Calculated properties

## α-molybdenum disilicide [#139]
PBE results
formation enthalpy: -0.49 eV per atom
experiment: formation enthalpy = -132 kJ/mol, or -0.455 eV/atom (298 K, Knudsen effusion)

## Al30Ga18N48 doped with tin and strained to +1%
HSE (32% exact exchange) results
E − E(unstrained binaries): 7 meV per cation

## 2:1 CN:P mixed monolayer on the carbon face of cubic (3C) SiC(111) strained by −3%
VASP (PBE) results
grafting energy (ΔE_graft): 0.568 eV per site
ionization energy I: 9.84 eV
electron affinity: 8.73 eV

## MoSe2, doped with 10^20.6 cm⁻³ Ta and 10^16.3 cm⁻³ O, grown at 1100 °C with anion share 0 and 10^−4 bar of hydrogen, annealed at 675 °C
Our DFT code (r2SCAN) results
log₁₀ of the valence-band hole concentration in cm⁻³: 20.60
base-10 logarithm of the equilibrium solubility in cm⁻³: 20.98
dopant chemical potential relative to saturation: -0.259 eV

## Ba2CuMoO6 [I4/mmm], neutral O vacancy, O-rich
r2SCAN+U results
formation energy: 2.96 eV

## In2Ge3Te3O18 [#150]
r2SCAN results
formation enthalpy: -1.26 eV per atom

## barium zinc germanide (BaZnGe) [#187], without spin polarization
PBE results
theoretical density: 5.43 g/cm3
cohesive energy: 2.74 eV per atom
total density of states (TDOS) at EF: 0.34 per eV per atom

## La3PS3 [#161]
r2SCAN results
cell volume per atom: 24.5 Å^3/atom

## lithium aluminum selenide (Li3AlSe3) [#6], As dopant on a Se site (AsSe)
r2SCAN, against HSE06's band edges results
donor ionization energy: 2.80 eV
acceptor level position above Ev: 0.94 eV
deepest defect energy level (above the VBM or below the CBM, whichever is closer): 0.94 eV

## ZnTe grown at 700 °C (anion share 0.25) with As at a doping level of 10^18.3 cm⁻³
VASP (PBEsol) results
remark: an upper limit
log10(compensating charge concentration [cm^-3]): 12

## cesium copper gold sulfide (CsCuAu2S2) [#12]
r2SCAN+rVV10 results
net magnetic moment μ: 0.00 μB/atom

## Cu3BrCl2 [Imm2]
r2SCAN results
theoretical density: 4.66 g/cm3
energy above the convex hull of competing phases: 54 meV/atom
cohesive energy: 3.08 eV per atom

## lithium bismuth magnesium chloride (LiBiMgCl6) [#146]
r2SCAN+rVV10 results
calculated min. direct gap: 4.11 eV

## surface of HO–Si(O)(O)–Si–CH3 dimers at a strain of −1%
PBE results
steric and strain contribution to the energy: 0.61 eV per dimer
IE: 4.14 eV

## calcium cyanamide [#166]
r2SCAN+U ΔSCF, scaled to measurement results
predicted lowest 4f → 5d excitation energy of Eu²⁺: 2.49 eV

## CrPt5P [P4/mmm]
r2SCAN results
formation enthalpy: -0.42 eV per atom

## Sr3Pd2As2 [Immm]
r2SCAN results
cell volume per atom: 26.2 Å^3/atom

## indium tungsten oxide (In6WO12) [#148]
r2SCAN results
ion-clamped dielectric constant (r²SCAN): 4.83

## copper tantalum sulfide (CuTaS3) [#62]
r2SCAN results
net magnetic moment μ: 0.00 μB/atom

## (21-30) thorium monotelluride surface [#187]
r2SCAN+rVV10 results
γ_surf: 1.14 J m⁻²

## Cu3PS4 [P-43m]
r2SCAN results
net magnetic moment μ: 0.00 μB/atom

## GaAs grown at 550 °C (anion share 0.3) with Be at a doping level of 10^19.5 cm⁻³
Our DFT code (r2SCAN) results
log₁₀ of the valence-band hole concentration in cm⁻³: 19.50
dopant chemical potential relative to saturation: -0.128 eV

## Ba2ClF3 [#164], element: F, temperature: 800, vacancies: 0
PET-MAD, by classical dynamics results
Ea for F diffusion (perfect crystal, uMLIP-MD): 0.73 eV

## GaIn3As3P strained by −1.2%
HSE with spin-orbit coupling, exact exchange interpolated by composition results
lowest indirect valley (X or L) energy above the direct valley: 0.473 eV

## TiSeBr [#11]
r2SCAN+rVV10 results
formation enthalpy: -1.39 eV per atom

## zinc rhodium telluride (ZnRh3Te6) [#162]
r2SCAN results
cell volume per atom: 23.6 Å^3/atom

## germanium containing 10^19.9 Ga atoms/cm³ and 10^16 P atoms/cm³, heat-treated at 600 °C following growth in a 10^−4 bar hydrogen ambient at 900 °C
VASP (PBEsol with hybrid band edges) results
remark: in holes, at the solubility limit
log10 of the doping limit per cubic centimeter: 20.67

## Si: silicon with 1 B and 1 C added, in charge state +1, structure 6fab58
Our DFT code (PBEsol) results
energy relative to the initial configuration: 0.39 eV

## magnesium copper silicide (MgCuSi) [#129]
r2SCAN results
theoretical density: 4.10 g/cm3
energy above the convex hull of competing phases: 38 meV/atom
cohesive energy: 3.58 eV per atom
total density of states (TDOS) at EF: 0.28 per eV per atom

## Rh3Cu/Ru(0001) (T = 160 °C, p = 10 Pa)
Our DFT code (PBE) results
minimum site-exchange energy with the second layer: 0.56 eV
activation energy for O + H: 1.44 eV
OH + H reaction barrier: 1.04 eV
cleaning time (log10 of the value in seconds): 2.22

## Cs3As2Cl9 [#164]
r2SCAN+rVV10 results
theoretical density: 3.49 g/cm3
energy above the convex hull of competing phases: -53 meV/atom
cohesive energy: 3.05 eV per atom

## molybdenum diphosphide [#36]
r2SCAN results
cell volume per atom: 14.8 Å^3/atom